{"compound": "CaSn2N2", "space_group": "P-3m1", "method": "r²SCAN+rVV10", "static k value": 18.1}
{"compound": "AgCuSb2S4", "space_group": "No. 31", "method": "r²SCAN+rVV10", "computed electronic band gap [eV]": 1.04}
{"compound": "pseudocubic CdIn2Se4", "method": "DD-r²SCANH with spin-orbit coupling", "computed electronic band gap [eV]": 2.03, "experiment": "band gap = 1.55 eV (photocurrent spectral response in a photoelectrochemical cell)"}
{"compound": "Y3Si2C2", "space_group": "No. 65", "method": "r²SCAN+rVV10", "volume-normalized absorption cross-section of a small spherical particle in water, averaged over λ = 700–1350 nm [μm² per μm³]": 6.8, "volume-normalized absorption cross-section of a small spherical particle in water, averaged over λ = 400–700 nm [μm² per μm³]": 17.2}